{"formula": "(N2H5)(H2PO4)", "sg": "P212121", "expt.": "volume = 8.42 Å³/atom (diffraction)", "xc": "r²SCAN+rVV10", "atomic volume [Å^3/atom]": 8}
{"formula": "HfTi2AuN (hafnium titanium gold nitride)", "sg": "P4/mmm", "xc": "r2SCAN", "atomic volume [Å^3/atom]": 15}